Calculated properties

| formula | symmetry | case | functional | result | experiment |
|---|---|---|---|---|---|
| CaNaClBr$_{2}$ | Cmcm | (100) face, 6.2 Å film | HSE06 | calculated E$_{g}$^dir 4.776 eV | - |
| AlAuScLi | F$\bar{4}$3m | - | N12-SX | calculated E$_{g}$^dir 1.601 eV | - |
| Ag3AsS4 | I-42m | - | r2SCAN+D3(BJ)-ATM | calculated E$_{g}$^dir 0.802 eV | - |
| KLiCrO4 | I-4 | - | HSE06 | calculated E$_{g}$^dir 4.742 eV; m$_{h}$* (harmonic average over directions) 5.568 m_e | - |
| CdSiN$_{2}$ | I$\bar{4}$2d | (110) face, 10.1 Å film | PBEsol | calculated E$_{g}$^dir 1.573 eV | - |
| Sn$_{2}$SrCs$_{2}$S$_{4}$ | C2/m | (110) face, 7.9 Å film | BLYP | calculated E$_{g}$^dir 1.573 eV | - |
| calcium squarate (CaC$_{4}$O$_{4}$) | I4$_{1}$/amd | (110) face, 9.7 Å film | HISS | calculated E$_{g}$^dir 5.788 eV | - |
| Sc2InN3 | Cmcm | - | HSE06 | calculated E$_{g}$^dir 2.045 eV | - |
| Zn$_{2}$Hg$_{2}$MgTe$_{5}$ | Imm2 | - | PBEsol | calculated E$_{g}$^dir 0.339 eV | - |
| HgK$_{2}$Te$_{2}$ | C2/m | (010) face, 3.5 Å film | HISS | calculated E$_{g}$^dir 2.895 eV | - |
| MoWSSe$_{3}$ | P2$_{1}$/m | 2D slab, 1 layer | rVV10 | calculated E$_{g}$^dir 1.506 eV | - |
| RhNaS$_{2}$ | P$\bar{3}$m1 | - | GW (G₀W₀@r2SCAN) | calculated E$_{g}$^dir 1.854 eV | - |
| SrCa3Ge2 | Pmc21 | (110) surface, 8.5 Å film | HSEsol+SOC | calculated E$_{g}$^dir 0.422 eV | - |
| RuW$_{2}$HfO$_{8}$ | Cmm2 | (010) face, 3.4 Å film | HSE06 | calculated E$_{g}$^dir 1.187 eV | - |
| MoSeTe | Pnnm | 2D slab, 3 layers | HSEsol | calculated E$_{g}$^dir 1.499 eV | - |
| In2Al2P3As | P3m1 | - | LDA | calculated E$_{g}$^dir 1.133 eV | - |
| Li4SrAs2 | R-3m | (11-20) surface, 10.9 Å film | mBEEF | calculated E$_{g}$^dir 1.578 eV | - |
| CsRbPdS2 | Imm2 | - | PBEsol | calculated E$_{g}$^dir 1.520 eV | - |
| TlCdFBr2 | P21/m | sheet, 1 layer | HSE06 | calculated E$_{g}$^dir 4.396 eV | - |
| InTl$_{4}$Br$_{5}$ | I4/m | (110) face, 7.3 Å film | HSE06 | calculated E$_{g}$^dir 3.049 eV | - |
| B-tantalum(V) oxide | - | (001) face, 5.4 Å film | HSEsol | calculated E$_{g}$^dir 4.248 eV | bulk Ta2O5 (Amm2): band gap = 4.0 eV (powder, diffuse reflectance) |
| SnInSe$_{3}$ | P$\bar{1}$ | (001) face, 7.2 Å film | PBEsol | calculated E$_{g}$^dir 1.473 eV | - |
| Al6PAs5 | Cm | - | r2SCAN+D3(BJ) | calculated E$_{g}$^dir 2.043 eV | - |
| AgMgRbTe$_{2}$ | I$\bar{4}$m2 | (100) face, 11.2 Å film | HSE06 | calculated E$_{g}$^dir 1.480 eV | - |
| Cu2CdIn2Se5 | Cm | (010) surface, 6.2 Å film | HSE06 | calculated E$_{g}$^dir 0.487 eV | - |
| Sn$_{3}$Zr$_{2}$Se$_{10}$ | C2/m | 2D slab, 1 layer | HSE12s | calculated E$_{g}$^dir 1.668 eV | - |
| MgSrGe | Pnma | (001) face, 8.5 Å film | HISS | calculated E$_{g}$^dir 0.431 eV | - |
| InSeO3F | #2 | - | vdW-DF3-opt1 | calculated E$_{g}$^dir 3.634 eV | - |
| Pd$_{2}$Se$_{3}$ | Cmcm | 2D slab, 1 layer | HSEsol | calculated E$_{g}$^dir 1.462 eV | - |
| Ba$_{2}$Se$_{3}$ | P$\bar{1}$ | (010) face, 19.6 Å film | r2SCAN | calculated E$_{g}$^dir 1.860 eV | - |
| PbSbO2I | - | (110) film, about 11 Å thick (on the ordered crystal's own axes), with Br for the outermost I | LDA | calculated E$_{g}$^dir 2.362 eV | - |
| yttrium(III) oxide (Y$_{2}$O$_{3}$) | - | (001) thin film, about 13 Å thick, with Sc for the outermost Y | HISS | calculated E$_{g}$^dir 5.674 eV | - |